Simulation summary

At the PBE+D3(BJ) level, Ga3AlNAs3 (Cm, #8) (remark: doubtful: it includes the strain energy of another functional's geometry) shows a ΔE_f of -0.27 eV/atom.

At the PET-OMat-S (machine-learned potential) level, AgAuTe (Cmcm, #63) (remark: doubtful: it relaxed to a cell whose proportions differ from the given one's by over 8%) shows a cell volume per atom of 28.1 Å3/atom.

At the DFT (PBEsol) level, orthorhombic tridymite (SiO2) (C2221) (+4.5% uniaxial strain along [010]) shows a m_e* of 0.56 m₀. When SiO2 (amorphous) is measured, the electron mass is 0.5 m_e (film, tunnelling effective mass, thermally grown thin oxide, Fowler-Nordheim tunnelling).

According to DFT (PBE), TbFe4B (P6/mmm, #191) has a ΔE_f of -0.23 eV/atom.

According to DFT (PBE), PbSrSn2O6 (Fm-3m, #225) has a ΔE_f of -1.74 eV/atom.

At the PBE+U level, Ba3V2O8 (R-3m) shows a max. atomic spin moment m_s of 0.000 Bohr magnetons.

According to PBE+D3, CdI2-type magnesium bromide has a cell volume per atom of 27.0 Å3/atom.

At the DFT (PBEsol) level, NbZrN2 (P4/mmm) shows a ΔE_f of -1.54 eV/atom.

According to HSE06@PBE, Ta2O5 (tantalum pentoxide) (Cmmm, #65) (-0.5% (100) biaxial strain) has a computed minimum vertical band gap of 4.603 eV. As measured, unstrained Ta2O5 (Amm2) has a band gap of 4.0 eV (powder, diffuse reflectance).

According to MACE-MPA-0 (machine-learned potential), Al2O3 (alumina) (R-3, #148) has a ΔE relative to R-3c of 62.59 meV/atom.

According to HSE06@PBE, ordered In0.75Ga0.25P (P-43m, #215) (-1% (001) biaxial strain) has a computed minimum vertical band gap of 1.583 eV. Experiment gives In0.75Ga0.25P (P63mc) a band gap of 1.6 eV (nanostructure, 10 K, photoluminescence assigned to band-to-band emission).

At the DFT (PBE) level, A7 antimony (+2% (0001) biaxial strain) shows a perpendicular strain ε_⊥ along the (0001) normal of -2.059 %.

At the revPBE+U level, NaLaTi2O6 (sodium lanthanum titanate) (P4/mmm, #123) (at p = 12 GPa) shows a computed minimum vertical band gap of 2.691 eV.

According to PBE+U, Cd4FeGaO7 (P63/mmc, #194) has a cell volume per atom of 14.4 Å3/atom.

At the DFT (PBEsol) level, HfTiN (Pmn21, #31) (+3.6% strain applied along the [010] axis) (remark: doubtful: the average over energy may be far from the value at the Fermi level itself, and can even change the other way) shows a density of states within about 0.2 eV of the Fermi energy of 0.504 states/eV per atom.

According to DFT (PBEsol), 2H-CuAlO2 (P63/mmc) has a computed E_gap of 1.96 eV.

According to r2SCAN meta-GGA, breithauptite (nickel antimonide) (-2% strain applied along the [0001] axis) has a mean strain normal to the load axis of 0.588 %.

According to DFT (PBEsol), HfSiO4 (hafnium silicate) (Cmmm, #65) (at p = 4.5 GPa) has a largest Si–ligand distance in the first coordination shell of 1.867 Å and a dilatation ΔV/V of -1.668 %.

According to PBE+D3(BJ), Sb2SSeI2 (Pmn21, #31) (-2% (001) biaxial strain) has a hole effective mass (harmonic mean over directions) of 1.020 m₀, a strain energy per atom of 3.631 meV/atom and an average in-plane normal stress (+ tensile, − compressive) of -0.977 GPa.

According to DFT (PBE), Cr3Ru3P2 (Pm, #6) (constrained to the Mo3Ru3P2 lattice) (remark: doubtful) has a magnetic moment of 0.03 Bohr magnetons per atom.

According to HSE06 hybrid DFT, YBr3 (yttrium bromide) (Pm-3m, #221) has a computed E_gap of 4.20 eV.

According to r2SCAN+D3(BJ), Mo4S3Se4Te (Cm, #8) (+1.6% strain applied along the [010] axis) has a hole effective mass (harmonic mean over directions) of 0.937 m₀, a strain energy per atom of 2.641 meV/atom and a uniaxial stress (+ tensile, − compressive) of 2.703 GPa.

At the LDA (VWN) level, MoAl3 (I4/mmm, #139) shows a density of states within about 0.2 eV of the Fermi energy of 0.767 states/eV per atom and a mean Fermi velocity ⟨v_F⟩ of 3.082 10⁵ m/s.

At the DFT (PBEsol) level, 3C-silicon carbide shows a cell volume per atom of 10.3 Å3/atom. In the lab, SiC (F-43m) shows a volume of 10.35 Å³/atom (diffraction).